First-principles data

In experiments on InSb (F-43m), the volume is 34.12 Å³/atom (diffraction). Within DFT (LDA), rock-salt InSb (space group Fm-3m) is found to have a volume of 26.8 Å³/atom. TiSi2C3 (space group P3m1) was studied in DFT (LDA) (remark: doubtful), where its electron effective mass equals 0.96 m_e.